First-principles data

Task: estimate the PBE result for Ag2 In1 Sn1 (No. 187) (+1.5% [0001] uniaxial strain).
Answer: a-axis length 3.300 Å, c-axis lattice parameter 9.438 Å, mass per unit volume 8.379 g/cm^3, ⟨dNN⟩ 3.009 Å, d_min(Ag–first shell) 2.985 Å and longest Ag bond length in the first coordination shell 3.300 Å

Task: estimate the PBEsol result for BaYAs (I4/mmm).
Answer: density of states within about 0.2 eV of the Fermi energy 1.073 states/eV per atom

Task: estimate the LDA result for Cu1 Rh1 (No. 166) (at 12 GPa).
Answer: V/N 12 Å3/atom

In experiments on Sb (Pm-3m) at ambient pressure, the volume is 31.55 Å³/atom (diffraction).
Task: estimate the PET-OMat-S (machine-learned potential) result for simple cubic antimony (at 3 GPa).
Answer: V/N 29 Å3/atom

Q: What does MACE-MPA-0 (machine-learned potential) give for Mo1 O6 Re1 (No. 90)?
A: The lowest optical phonon frequency at Γ (imaginary shown as negative) is -164.1 1/cm.

Task: estimate the PBE result for Au2 Ni1 Pt1 (No. 187).
Answer: E_f 0.1 eV/atom

Q: What does PBE give for Mg1 O4 Zn3 (No. 156) (biaxially strained by +1% in the (0001) plane) (remark: without LO-TO splitting)?
A: The highest optical phonon frequency at Γ is 561 1/cm.

Task: estimate the PBE result for Al2 N1 P1 (No. 156).
Answer: lowest optical phonon frequency at Γ (imaginary shown as negative) 146.9 1/cm